monoclinic Na₂AuGaF₆ (C2/m, monoclinic), -0.5% (100) biaxial strain; r²SCAN; calculated E_gap: 3.3 eV
orthorhombic NaCd₂InS₄ (Amm2, orthorhombic); B1WC; calculated E_gap: 1.2 eV
Ni5GaP (P4/mmm), -0.8% biaxial strain in the (100) plane; LDA; calculated E_gap: 0.0 eV
tetragonal Rb₂TeCl₄Br₂ (I4/mmm, tetragonal), under uniaxial strain of +1.6% in the [110] direction, other dimensions fixed; HSE; calculated E_gap: 3.0 eV
monoclinic Ti₂CN (C2/m, monoclinic), +1.5% strain applied along the [100] axis; GGA-PBEsol; calculated E_gap: 0.0 eV
α-GeSe (Pnma), -3% biaxial strain in the (001) plane; LDA; calculated E_gap: 0.6 eV [experimental value: unstrained GeSe (Pnma): band gap 1.13 eV (single crystal, room-temperature absorption)]
orthorhombic TiTaCu₅Pt (Pmm2, orthorhombic), -1.2% (001) biaxial strain; GGA-PBEsol; calculated E_gap: 0.0 eV
orthorhombic MoAg (Pmma, orthorhombic); TPSS; calculated E_gap: 0.0 eV